Computed values

SevenNet-0 (machine-learned potential) run on TiNbMn2 [P4/mmm] finished: frequency of the lowest Γ-point optical mode (negative values denote imaginary frequencies) = 88.16 cm-1
r2SCAN run on MnFe3Ge4 [R3] (remark: doubtful: it includes the strain energy of another functional's geometry) finished: enthalpy of formation = 0.08 eV atom⁻¹
BEEF-vdW run on ordered PuIn0.5Ga0.5 [P4/mmm] finished: volume = 24.8 Å³ per atom
SevenNet-l3i5 (machine-learned potential) run on Al3As2Se [P-3m1] finished: Voigt–Reuss–Hill shear modulus = 35.25 GPa, modulus of elasticity (Hill average) = 92.19 GPa, elastic stiffness constant C11 = 123.0 GPa, elastic stiffness constant C12 = 58.58 GPa, elastic stiffness constant C13 = 57.93 GPa, elastic stiffness constant C33 = 123.9 GPa
HSE06+D3 run on C3I3N3 [R-3c], under 3 GPa pressure finished: calculated direct band gap = 3.305 eV
PET-MAD-S 1.6 (machine-learned potential) run on Ga2Al4P3Sb3 [P-4m2], P-4m2-ordered, unlike-pair fraction 22% finished: Voigt–Reuss–Hill shear modulus = 35.88 GPa, modulus of elasticity (Hill average) = 90.34 GPa, elastic stiffness constant C11 = 116.7 GPa, elastic stiffness constant C12 = 24.31 GPa, elastic stiffness constant C13 = 45.62 GPa, elastic stiffness constant C33 = 97.61 GPa
WC run on ordered In0.4Al0.6P0.2As0.8 [Imm2], (001) plane strained biaxially by +2% finished: volume = 25.2 Å³ per atom
r2SCAN run on wolframite InTaO4, (001) plane strained biaxially by +1% finished: hole effective mass mh* harmonically averaged over directions = 2.011 mₑ, E_strain = 2.075 meV/atom, avg. in-plane stress (+ = tension) = 2.929 GPa
PBEsol run on Sc3CoIn2 [P4/mmm], under 15 GPa pressure finished: magnetization M = 0.00 Bohr magnetons per atom
r2SCAN run on MoAg4 [I4/m], lattice fixed to that of MoPd4 finished: density of states within about 0.2 eV of the Fermi energy = 0.932 states/eV per atom
MACE-MPA-0+D3(BJ) (machine-learned potential) run on SrCu2GeSe4 [P3221] finished: elastic stiffness constant C44 = 20.41 GPa, polycrystalline Poisson's ratio ν (Hill average) = 0.315, longitudinal sound speed in the polycrystalline material = 3.821 km s⁻¹, polycrystalline transverse sound velocity = 1.985 km s⁻¹, Debye temperature from elastic constants = 231.4 K; vs lab value: SrCu2GeSe4 (Ama2): Debye temperature = 240 K (polycrystal, calorimetric, Cp/T against T^2)
PET-OMAD-S (machine-learned potential) run on NaScO2 [P6_3/mmc] finished: compression modulus = 104 GPa
r2SCAN run on Sc2InS [P6_3/mmc] finished: calculated energy gap = 0.00 eV
HSE12s run on cubic perovskite BaNiO3, lattice fixed to that of SrNiO3 finished: calculated energy gap = 0.00 eV
CAM-B3LYP run on Lu2S3 [Pnma], on the lattice of Sb2S3 finished: calculated energy gap = 5.35 eV; vs lab value: unstrained Lu2S3 (R-3c): band gap = 3.44 eV (295 K, optical absorption edge)
MACE-MPA-0 (machine-learned potential) run on Nb5Cr [P4/mmm] finished: enthalpy of formation = 0.05 eV atom⁻¹
PBEsol run on HfSiO4 [F-43m], +2.4% uniaxial strain along [110], other dimensions held finished: εs = 3.9; vs lab value: unstrained HfSiO4 (amorphous): static permittivity = 11
PBEsol run on WCoCu4 [F-43m] finished: density of states within about 0.2 eV of the Fermi energy = 0.546 states/eV per atom, spin polarization around the Fermi energy = -2.32 %, maximum spin magnetic moment on a single atom = 0.909 Bohr magnetons
vdW-DF run on C14H14PtO16 [P-1] finished: volume = 10.1 Å³ per atom
r2SCAN run on Ca8Pd5AuZn2 [Fmm2], Fmm2-ordered, unlike-pair fraction 33% finished: volume = 24.3 Å³ per atom
MS-B86bl run on Fe2Ni12AlGa [I4/mmm] finished: density of states within about 0.4 eV of the Fermi energy = 0.565 states/eV per atom, spin polarization around the Fermi energy = -41.79 %, maximum spin magnetic moment on a single atom = 3.048 Bohr magnetons
BLYP run on Ba2CoCuN2 [Pmmm], lattice fixed to that of Ca2CoCuN2 finished: density of states within about 0.4 eV of the Fermi energy = 0.540 states/eV per atom
HSE12 run on Ir2CoNiAl4 [P4mm] finished: calculated energy gap = 0.00 eV
LAK run on VTaSiC3 [P3m1] finished: density of states within about 0.2 eV of the Fermi energy = 0.413 states/eV per atom
PBEsol run on Fe2IrCo2NiGa2 [P-4m2] finished: magnetization M = 1.06 Bohr magnetons per atom
HSE06 run on Bi2SbS4 [Imma], -2% uniaxial strain parallel to [100] finished: density of states within about 0.4 eV of the Fermi energy = 0.252 states/eV per atom, E_strain = 1.020 meV/atom, tension-positive uniaxial stress = -0.696 GPa
PBEsol run on NbW2Mo4 [C2/m] finished: density of states within about 0.2 eV of the Fermi energy = 0.490 states/eV per atom
r2SCAN run on KCdInCl6 [P312], on the lattice of RbCdInCl6 (remark: doubtful) finished: hole effective mass mh* harmonically averaged over directions = 5.524 mₑ
r2SCAN run on CaLiGa3 [I-4m2] finished: density of states within about 0.2 eV of the Fermi energy = 0.327 states/eV per atom
LDA run on ordered Sc0.2In0.6Al0.2N [Imm2] (remark: doubtful: it includes the strain energy of another functional's geometry) finished: enthalpy of formation = -0.98 eV atom⁻¹
rVV10 run on C7H8O2Te [P-1], under 4 GPa pressure (remark: doubtful: two programs disagree under rVV10) finished: hole effective mass mh* harmonically averaged over directions = 1.619 mₑ
WC run on CaCoNiPb2 [P4_2/mmc] finished: calculated energy gap = 0.00 eV